| Compound | Symmetry | System | Functional | Remark | Result | experiment |
|---|---|---|---|---|---|---|
| Mg6GeO8 | Fm-3m | - | MACE-MPA-0 (machine-learned potential) | - | volume per atom 10.2 Å³ per atom | - |
| antifluorite Be2Si | - | - | DFT-LDA | without LO-TO splitting | highest phonon wavenumber at q = 0 (without LO–TO splitting) 467 cm^-1 | - |
| SnPbSi2O8 | #12 | - | PET-OMAD-S (machine-learned potential) | without LO-TO splitting | highest phonon wavenumber at q = 0 (without LO–TO splitting) 791 cm^-1 | - |
| Ge5Si3C6 | Cm | - | DFT (PBEsol) | - | DOS near E_F (about ±0.4 eV) 0.103 states/eV per atom; isotropic shear modulus μ (Hill approximation) 92.54 GPa; Young's modulus (Voigt–Reuss–Hill average) 231.9 GPa; Poisson's ratio (Voigt–Reuss–Hill average) 0.253; empirical Vickers hardness estimate 13.97 GPa; speed of sound (longitudinal, polycrystalline) 7.595 km/s | - |
| ordered PbGe0.2Sn0.8 | #119 | at 4 GPa | HSE06 hybrid DFT | - | computed bandgap energy 0.00 eV | - |
| CsZn4P3 | #123 | +1.2% uniaxial strain along [001] | MACE-MPA-0 (machine-learned potential) | - | volume per atom 22.4 Å³ per atom | unstrained CsZn4P3 (P4/mmm): volume = 21.56 Å³/atom (200 K, diffraction) |
| TiPt2Se3Te3 | #156 | - | rVV10 | - | lowest zone-center optical phonon frequency (negative if imaginary) 25.76 cm^-1 | - |
| ZnInAlS4 | I-4 | - | HSE06 hybrid DFT | - | ΔE_f -0.98 eV per atom | - |
| ordered PtPdTe3Se0.5S0.5 | #8 | - | r²SCAN+D3(BJ) | - | theoretical density 8.919 g/cm^3; average nearest-neighbor distance 2.632 Å; cell length a 21.37 Å; lattice constant b 3.963 Å; unit cell dimension c 6.869 Å; angle β between the conventional lattice vectors a and c 108.7 degrees | - |
| Ti2RuZn | P4/mmm | - | DFT (PBEsol) | - | lowest zone-center optical phonon frequency (negative if imaginary) 156.8 cm^-1; ρ_ph(300 K) in the ab plane 22.27 uOhm cm; c-axis electron-phonon resistivity at 300 K 20.28 uOhm cm; λ 0.188; electron mean free path at 300 K 10.15 nm | - |
| Zr2N | #136 | - | DFT (PBEsol) | - | DOS near E_F (about ±0.4 eV) 0.525 states/eV per atom | - |
| GaAl2AsN2 | #156 | - | HSE06 hybrid DFT | doubtful: it includes the strain energy of another functional's geometry | ΔE_f -0.70 eV per atom | - |
| ordered ZnSe0.4Te0.6 | #160 | - | optB88-vdW | - | computed E_g^dir 0.418 eV | - |
| SrCaCdAsSb | #36 | +2% uniaxial strain along [100] | MACE-MPA-0 (machine-learned potential) | - | total energy per atom referenced to zero strain 2.158 meV per atom; axial stress under uniaxial loading (tensile positive) 1.162 GPa | - |
| ordered In0.25Ga0.25Al0.5Sb0.75As0.25 | #8 | - | r2SCAN meta-GGA | without LO-TO splitting | highest phonon wavenumber at q = 0 (without LO–TO splitting) 331 cm^-1 | - |
| Ca2Si3O8 | #12 | - | HISS+SOC | - | computed bandgap energy 7.38 eV | - |
| In2Ga3As2Sb3 | R3m | -1% biaxial strain in the (10-10) plane | PET-OMAD-S (machine-learned potential) | - | lowest zone-center optical phonon frequency (negative if imaginary) 27.09 cm^-1 | - |
| thortveitite-type In2Ge2O7 | C2/m | - | DFT (PBEsol) | doubtful: the result may have an error that comes from the set-up or the analysis; without LO-TO splitting | highest phonon wavenumber at q = 0 (without LO–TO splitting) 979 cm^-1 | - |
| RbMgSbCl6 | #149 | on the lattice of RbMgSbBr6 | r2SCAN meta-GGA | - | average nearest-neighbor distance 2.712 Å; ⟨d_NN⟩ (Cl site, 2-fold coordination) 2.649 Å | - |
| LaLiO2 | #194 | - | r2SCAN meta-GGA | - | ΔE_f -2.93 eV per atom | - |
| YAuAgAl | F-43m | on the lattice of YAuAgIn | r²SCAN-L | - | DOS near E_F (about ±0.2 eV) 0.420 states/eV per atom; average Fermi velocity 6.798 10⁵ m/s | - |
| MoRuAl | #107 | - | PET-MAD-S 1.6 (machine-learned potential) | - | stiffness matrix element C44 134.9 GPa; Poisson's ratio (Voigt–Reuss–Hill average) 0.269; speed of sound (longitudinal, polycrystalline) 6.046 km/s; transverse acoustic velocity v_T in polycrystalline form 3.400 km/s; θ_D from elastic constants 465.1 K | - |
| wurtzite ZnTe | P63mc | at 1 GPa | DFT (PBEsol) | - | computed bandgap energy 1.37 eV | ZnTe (P63mc): band gap = 2.3 eV (nanostructure, micro-photoluminescence of single nanowires at room temperature) |
| BaAu2SnS4 | #23 | - | DFT (PBEsol) | - | lowest zone-center optical phonon frequency (negative if imaginary) 38.35 cm^-1 | - |